Computed values

Formula & Space group & Case & Functional & Remark & Result & experimental value \\
\hline
cubic antiperovskite PbCa$_{3}$O & - & - & MACE-MPA-0 (machine-learned potential) & - & energy of formation -1.62 eV per atom & - \\
nickeline (NiAs) & P6$_{3}$/mmc & neutral As antisite on the Ni site, 32-atom cell & DFT (PBEsol) & - & density of states within about 0.4 eV of the Fermi level 0.530 states/eV per atom & - \\
rhombohedral perovskite CsGeCl$_{3}$ & - & (11$\bar{2}$0) face, 7.7 Å film & DFT (PBEsol) & - & electron affinity 2.72 eV & - \\
B4N3P & P3m1 & - & PET-MAD-S 1.6 (machine-learned potential) & - & energy of formation -0.71 eV per atom & - \\
NiCo$_{3}$Si$_{8}$ & I4/mmm & - & DFT (PBEsol) & - & density of states within about 0.4 eV of the Fermi level 0.253 states/eV per atom & - \\
In$_{2}$AlSc$_{3}$N$_{6}$ & C2/m & - & vdW-DF2 & - & volume 12.3 Å³ per atom & - \\
MoWTa & - & (100) thin film, about 8 Å thick (on the ordered crystal's own axes), with Ti for the outermost Mo & DFT (LDA) & - & work function 3.33 eV & - \\
SnCs$_{2}$BrCl$_{5}$ & I4mm & (100) face, 7.4 Å film & DFT (PBEsol) & - & electron affinity 4.41 eV & - \\
In$_{2}$Al$_{2}$P$_{2}$AsSb & Pmm2 & - & DFT (LDA) & - & longitudinal speed of sound in a polycrystal 5.013 km/s; transverse speed of sound in a polycrystal 2.766 km/s; elastic Debye temperature 314.4 K & - \\
rhombohedral Ca$_{3}$SiO$_{5}$ & R3m & S substitutional on O (site 1 of 9), 1 in 15 & SevenNet-l3i5 (machine-learned potential) & - & substitution energy 3.32 eV & - \\
W$_{2}$TaSi$_{6}$ & Fmmm & (001) face, 13.8 Å film & DFT (LDA) & doubtful: it includes the strain energy of another functional's geometry & surface energy 2.68 J/m² & - \\
β-InSe & P6$_{3}$/mmc & 2D slab, 3 layers & PBE+D3(BJ) & - & electron affinity 4.69 eV & InSe (layered, R3m): electron affinity 4.45 eV (few layers) \\
TiP-type ZrAs & - & (11$\bar{2}$0) face, 5.7 Å film & DFT (LDA) & - & density of states within about 0.2 eV of the Fermi level 0.517 states/eV per atom & - \\
ordered InP$_{0.5}$As$_{0.5}$ & P3m1 & neutral missing P atom, 36-atom cell & DFT (PBEsol) & - & mean outward shift of the defect site's first shell of neighbours -0.253 Å; largest shift of a host atom 0.753 Å & - \\
InTe & R3m & sheet, 1 layer & revPBE+D3(BJ) & doubtful: it includes the strain energy of another functional's geometry & energy of formation -0.12 eV per atom & - \\
Hf2Te3S3 & Pm & sheet, 3 layers & DFT (LDA) & doubtful & density of states within about 0.2 eV of the Fermi level 0.163 states/eV per atom & - \\
Ta$_{2}$LiS$_{4}$ & - & neutral missing Ta atom in a sheet, 28-atom cell & DFT (PBEsol) & - & density of states within about 0.4 eV of the Fermi level 0.341 states/eV per atom & - \\
Ga$_{2}$InAlS$_{6}$ & R3 & - & PET-OMAD-S (machine-learned potential) & - & volume 18.7 Å³ per atom & - \\
CoFeSi$_{4}$ & R$\bar{3}$m & Ga substitutional on Fe, 1 in 4 & DFT (r2SCAN) & - & density of states within about 0.4 eV of the Fermi level 0.384 states/eV per atom & - \\
cubic perovskite MgKH$_{3}$ & - & Rb substitutional on K, 1 in 8 & PBE+D3 & doubtful: it includes the strain energy of another functional's geometry & substitution energy -0.51 eV & - \\
YBr$_{3}$ & C2/m & 2D slab, 1 layer & DFT (LDA) & - & ionization potential 7.57 eV & - \\
rutile SnO$_{2}$ & - & (100) face, 11.9 Å film & DFT (PBEsol) & - & surface energy 1.28 J/m² & - \\
Hf$_{3}$As$_{2}$S$_{3}$ & P$\bar{6}$2m & - & PET-OMat-S (machine-learned potential) & - & energy of formation -1.09 eV per atom & - \\
ordered InBr$_{0.5}$I$_{0.5}$ & Amm2 & 2D slab, 2 layers & DFT (LDA) & doubtful & ionization potential 4.44 eV & - \\
RbLaCl4 & R-3m & (11-20) surface, 7.6 Å film & DFT (PBE) & - & electron affinity 3.17 eV & - \\
LiIrGa2 & Fm-3m & Ge substituting for Ga, 1 in 16 & DFT (r2SCAN) & - & lattice constant a 6.035 Å; mean distance from the doped site to its 8 nearest neighbours 2.590 Å; change in volume per atom 0.257 % & - \\
Al$_{4}$Eu & I4/mmm & - & DFT (PBE) & - & density of states within about 0.4 eV of the Fermi level 0.721 states/eV per atom; spin polarisation near the Fermi level 52.34 %; largest spin moment on one atom 6.544 μB & - \\
PdPtGe$_{2}$ & Pmn2$_{1}$ & (100) face, 3.7 Å film & AM05 & - & work function 4.84 eV & - \\
PtCo & P2/m & (001) face, 6.5 Å film & MEAM (force field) & - & surface energy 1.98 J/m² & - \\
TiWC$_{2}$ & P$\bar{6}$m2 & - & DFT (r2SCAN) & - & density 8.868 g/cm³; mean distance to the nearest neighbour 2.083 Å; mean distance from Ti to its 4 nearest neighbours 2.093 Å & - \\
CaBe2AsP & C2/m & - & DFT (PBE) & - & mean distance from P to its 4 nearest neighbours 2.251 Å; mean distance from As to its 4 nearest neighbours 2.324 Å & - \\
fcc Ru & - & - & DFT (PBEsol) & - & density of states within about 0.4 eV of the Fermi level 1.062 states/eV per atom & - \\